| Compound | Symmetry | System | Functional | Calculated direct band gap [eV] | observed |
|---|---|---|---|---|---|
| w-BN | P63mc | -1.6% biaxial strain in the (11-20) plane | GW (G₀W₀@PBEsol) | 10.32 | BN (hexagonal (layered), P63/mmc): smallest direct gap = 6.42 eV (film, 300 K, photocurrent excitation spectroscopy) |
| cubic Rb2S | - | 2 GPa | GW (G₀W₀@PBE) | 4.364 | - |
| B3N2P | I-4m2 | on the lattice of B3N2As | PBEsol | 1.585 | - |
| vacancy-ordered double perovskite Rb2SnCl6 | - | - | r2SCANh | 3.814 | optical gap = 4.42 eV (powder, diffuse reflectance) |
| antifluorite K2Se | Fm-3m | - | GLLB-SC | 5.700 | - |
| tetragonal BeZnS2 | P-4m2 | -1.2% [001] uniaxial strain | PBE | 3.215 | - |
| B3 AlAs | - | - | PBE0 | 3.540 | smallest direct gap = 3.02 eV (298 K, at zone centre) |
| rock-salt SrS | Fm-3m | biaxial ε_∥ = +1.5%, (001) plane | HSE06@PBE | 4.021 | unstrained SrS (NaCl structure, Fm-3m): smallest direct gap = 4.83 eV (2 K, at X) |
| ZnGeN2 | R-3m | - | PBEsol | 1.035 | ZnGeN2 (Pna21): band gap = 3.2 eV |
| half-Heusler ScNiSb | F-43m | - | PBEsol+SOC | 1.257 | - |
| bromellite (BeO) | - | 5 GPa | SCAN | 8.837 | BeO (P63mc) at ambient pressure: band gap = 10.4 eV |
| 6H-SiC | P63mc | +3% uniaxial strain along [0001], other dimensions held | PBE+D3(BJ) | 3.073 | unstrained SiC (3C, F-43m): smallest direct gap = 5.8 eV (X5v-X1c critical point transition, assigned with band calculation, reflectivity) |
| rhombohedral CaCN2 | R-3m | ε = +4.5% along [0001], all other strain components zero | revPBE | 4.080 | - |
| cubic AlSb | F-43m | 4 GPa | LDA | 1.815 | AlSb (zincblende, F-43m) at ambient pressure: smallest direct gap = 2.3 eV (295 K, critical point E0, electroreflectance) |
| zinc-blende MgSe | F-43m | - | SCAN | 3.336 | band gap = 4.0 eV (zincblende) |
| tetragonal GaB2N2P | I-4m2 | biaxial ε_∥ = +2.4%, (001) plane | HSE03 | 1.712 | - |
| Al2PAs | P3m1 | +1.2% biaxial strain in the (11-20) plane | HSE06 | 2.655 | - |
| rock-salt BaS | - | biaxial ε_∥ = +1.5%, (111) plane | PBEsol | 2.107 | unstrained BaS (NaCl type, Fm-3m): smallest direct gap = 3.94 eV (single crystal, 2 K, direct gap at X point) |
| marcasite-type FeSe2 | Pnnm | biaxial ε_∥ = +2.4%, (100) plane | HSE06 | 2.166 | - |
| zinc-blende ZnO | - | - | HSE06 | 2.388 | band gap = 3.27 eV (zinc blende) |
| tetragonal ordered Sc0.5In0.5N | P4/mmm | under biaxial strain of -3% in the (001) plane, other dimensions fixed | HSE06 | 2.190 | - |
| cubic ZnTe | F-43m | 2 GPa | PBE | 1.500 | ZnTe (F-43m) at ambient pressure: band gap = 2.26 eV (298 K) |
| rhombohedral ordered Ga0.5Al0.5N | R3m | -0.5% [1-100] uniaxial strain | HSE06@PBE | 4.000 | - |
| tetragonal B2NP | I-42d | under biaxial strain of +1.5% in the (110) plane, other dimensions fixed | PBEsol | 2.190 | - |